Computed values

Calculations on ReV5H3 (No. 8) with r²SCAN yield a total magnetic moment per atom of 0.00 μ_B/atom. Calculations on AuY2C2 (No. 139) (spin-orbit: if heavy) with Eliashberg theory (on r2SCAN's linear response, with PBEsol's spin-orbit correction) yield a superconducting Tc within the isotropic approximation to Eliashberg theory of 0.4 K, a Tc (anisotropic Eliashberg, r2SCAN, any SOC correction included) of 0.5 K, a λe-ph of 0.39, a r2SCAN logarithmically averaged phonon energy ħω_log, with the spin-orbit coupling correction if any of 29.7 meV, a linear specific heat coefficient γel (r2SCAN, incl. any SOC correction) of 6.79 mJ/(mol K²) and a clean-limit λL (r2SCAN, SOC-corrected where applicable) of 55 nm. With strained cells' levels (r2SCAN, without spin-orbit coupling), we obtain for BiLa3O7 (No. 63) a deformation potential constant for holes of 2.0 eV. With Boltzmann equation in PET-MAD, on a structure that the potential relaxed and DFT didn't, we obtain for LuAlSe3 (R3m) (temperature: 300) a direction-averaged lattice thermal conductivity at room temperature from the phonon BTE with a machine-learning interatomic potential of 10.71 W/mK, a MLIP-BTE lattice thermal conductivity κL in the best-conducting direction at room temperature of 14.99 W/mK, a κL along the lowest-κ direction at room temperature (MLIP, BTE) of 2.15 W/mK, a MLIP-based Boltzmann-transport lattice thermal conductivity anisotropy (highest/lowest direction) at room temperature of 6.98, a direction-averaged LTC in the isotopically pure limit at room temperature (MLP-based phonon BTE) of 11.16 W/mK and a phonon ⟨Γ/ω⟩ at room temperature (MLIP, BTE) of 0.70 %. In experiments on ZnS (phase not stated), the thermal conductivity is 0.27 W/(cm K) (300 K, pulse method). With Boltzmann equation in the hybrid HSE06, we obtain for wurtzite zinc sulfide (temperature: 300) an average lattice thermal conductivity at room temperature from the Boltzmann transport equation (HSE06) of 36.17 W/mK, a phonon thermal conductivity κph at room temperature in the direction of poorest heat conduction, calculated with HSE06 of 35.6 W/mK, a ratio of maximum to minimum directional lattice thermal conductivity at room temperature from the Boltzmann transport equation with HSE06 of 1.05, an average phonon linewidth-to-frequency ratio at room temperature from the Boltzmann transport equation with HSE06 of 1.90 % and a coherence fraction κC/κL at room temperature (HSE06, BTE) of 0.00 %. In the lab, FeNbO4 (monoclinic, P2/c) shows a highest zone-centre phonon of 818 cm⁻¹ (Ag, highest Raman-active mode, Raman spectroscopy). Calculations on iron(III) niobate (No. 113) with a learned potential, harmonic, on a structure that the potential relaxed and DFT didn't yield a frequency of the softest zone-centre optic mode with a machine-learning interatomic potential (negative when imaginary) of 84 cm^-1, a MLIP highest zone-center phonon frequency without the non-analytical correction of 845 cm^-1, a phonon ω_min over cell-doubling q (ML potential, < 0 if imaginary) of -38 cm^-1, a most negative phonon frequency (MLIP, 0 if no imaginary modes) of -38 cm^-1 and a maximum phonon frequency (machine-learning potential) of 846 cm^-1. Calculations on La3Li3Te2O12 (No. 230) with HSE06 yield an average volume per atom of 12.9 Å³ per atom. Calculations on CuBe2AlO4 (P-3m1) with PBEsol, at 300 K with vibrations yield a PBEsol volume at room temperature including vibrational effects of 8.42 Å³ per atom. Calculations on a (011)-oriented surface of Al2Cu2NdCa3O10 (No. 4) with r²SCAN yield a surface formation energy of 1.29 J m⁻². With rev-vdW-DF2, we obtain for BaMgO4 (No. 123) a mass density of 4.41 g cm⁻³ and an energy relative to competing phases of 286 meV atom⁻¹. Calculations on Y2NaS3 (No. 194) with r²SCAN yield a shear modulus G of 37 GPa and a Young modulus of 90 GPa. Experimentally, Sr2SnO4 (Cmce) has an optical gap of 4.6 eV (roughly, at an unstated temperature, by optical absorption). With HSE06, we obtain for strontium orthostannate (No. 138) a calculated band-gap energy of 4.56 eV.